Task: estimate the SevenNet-0 (machine-learned potential) result for Ba4PbSeI2 (P2/m).
Answer: formation energy -1.46 eV atom⁻¹

Task: estimate the r2SCAN result for Zr2Ru3Ni (R-3m).
Answer: formation energy -0.40 eV atom⁻¹

Task: estimate the SevenNet-0 (machine-learned potential) result for Pd<sub>8</sub>Zn<sub>3</sub> (C2/m).
Answer: formation energy -0.36 eV atom⁻¹

Q: What does HSE06 give for Sr2CdH6 (I4/mmm) (remark: doubtful: it includes the strain energy of another functional's geometry)?
A: The formation energy is -0.32 eV atom⁻¹.

Task: estimate the LDA result for NbIrPb (F-43m).
Answer: formation energy -0.17 eV atom⁻¹

Task: estimate the r2SCAN result for Zr<sub>2</sub>PtNi<sub>3</sub>Si<sub>4</sub> (P-4m2).
Answer: formation energy -0.88 eV atom⁻¹

Task: estimate the PET-OMat-S (machine-learned potential) result for RbCd<sub>2</sub>Zn<sub>2</sub>As<sub>3</sub> (P-4m2).
Answer: formation energy -0.23 eV atom⁻¹

Q: What does LDA give for Mo3Rh4Co (Cmm2) (remark: doubtful: it includes the strain energy of another functional's geometry)?
A: The formation energy is -0.05 eV atom⁻¹.

Task: estimate the PBEsol result for Sn2Cd2SeTe3 (I4/mmm).
Answer: formation energy -0.31 eV atom⁻¹

Q: What does PBEsol give for Zr<sub>2</sub>TaCu<sub>3</sub> (P4/mmm)?
A: The formation energy is -0.01 eV atom⁻¹.

Task: estimate the PBEsol result for Fe<sub>4</sub>CoAl<sub>2</sub> (R-3m).
Answer: formation energy -0.27 eV atom⁻¹

Task: estimate the PBEsol result for YCo<sub>2</sub>In (P6<sub>3</sub>/mmc).
Answer: formation energy -0.07 eV atom⁻¹

Task: estimate the rSCAN result for LaYGeN<sub>2</sub>O<sub>2</sub> (P3m1) (remark: doubtful: it includes the strain energy of another functional's geometry).
Answer: formation energy -1.91 eV atom⁻¹

Q: What does PBEsol give for BaSrZnP2 (Cmc21)?
A: The formation energy is -0.96 eV atom⁻¹.

Q: What does r2SCAN give for Ca<sub>4</sub>NiPd<sub>3</sub>Zn<sub>2</sub> (C2)?
A: The formation energy is -0.57 eV atom⁻¹.

Task: estimate the LDA result for Bi<sub>4</sub>Te<sub>3</sub> (R-3m) (remark: doubtful: it includes the strain energy of another functional's geometry).
Answer: formation energy -0.15 eV atom⁻¹

Q: What does r2SCAN give for Pb<sub>3</sub>Si<sub>6</sub>C (Imm2)?
A: The formation energy is 0.56 eV atom⁻¹.

Q: What does HSE06 give for MgAgPt<sub>3</sub>Si (R3m)?
A: The formation energy is -0.71 eV atom⁻¹.

Q: What does HSE06 give for TaPd<sub>7</sub> (I4/mmm) (remark: doubtful: it includes the strain energy of another functional's geometry)?
A: The formation energy is -0.43 eV atom⁻¹.

Q: What does r2SCAN give for LuScGa<sub>2</sub>O<sub>6</sub> (P-3)?
A: The formation energy is -3.01 eV atom⁻¹.

Task: estimate the BEEF-vdW result for TiNi<sub>2</sub>In (P4/mmm).
Answer: formation energy -0.32 eV atom⁻¹
Measurements on TiNi2In (Fm-3m) find a formation enthalpy of -114 kJ/mol (298 K, direct reaction calorimetry).

Q: What does PBEsol give for TiWRu<sub>3</sub>Co<sub>3</sub> (P-4m2)?
A: The formation energy is -0.17 eV atom⁻¹.

Q: What does LDA give for NbGa (Pnma) (remark: doubtful: it includes the strain energy of another functional's geometry)?
A: The formation energy is -0.36 eV atom⁻¹.

Q: What does WC give for YAgSe<sub>2</sub> (R-3m) (remark: doubtful: it includes the strain energy of another functional's geometry)?
A: The formation energy is -1.24 eV atom⁻¹.